[PET-OMat-S (machine-learned potential)] tetragonal Hf4O5 [I4/m, No. 87]: volume = 12 Å³/atom
[HSE06] tetragonal ordered Ga0.6Al0.4As [I-4m2, No. 119], +1.5% strain applied along the [100] axis (remark: doubtful: the k-mesh, or the interpolation on it, may be too coarse): calculated band gap = 1.7 eV; vs measured: Ga0.6Al0.4As (alloy, F-43m): band gap = 1.92 eV (film, 296 K, band-edge photoluminescence peak energy, composition by AES)
[SevenNet-0 (machine-learned potential)] orthorhombic YAg [Cmcm, No. 63]: volume = 25 Å³/atom; vs measured: YAg (Pm-3m): volume = 23.70 Å³/atom (diffraction)
[HSE06] tetragonal SrCuSBr [P4/nmm, No. 129]: volume = 24 Å³/atom
[vdW-DF2] trigonal KTlBiH [P3m1, No. 156]: formation energy = -0.1 eV/atom
[LDA] tetragonal MgNi2Ga [P4/mmm, No. 123] (remark: doubtful: it includes the strain energy of another functional's geometry): energy relative to the Fm-3m order = -1.170 meV/atom
[PBEsol+DMFT] orthorhombic Co2Ir2NiAg [Amm2, No. 38]: largest lasting moment of a d shell in the paramagnet = 0.901 μB, largest instantaneous moment of a d shell = 1.675 μB, mass enhancement of the quasiparticles = 1.853
[r2SCAN] orthorhombic Ta4IrCu3 [Pmmm, No. 47], +1.5% strain applied along the [010] axis: lattice constant a = 3.831 Å, lattice constant b = 4.025 Å, lattice constant c = 7.820 Å, density = 15.24 g/cm³, mean distance to the nearest neighbour = 2.733 Å, shortest distance from Ir to its first shell of neighbours = 2.752 Å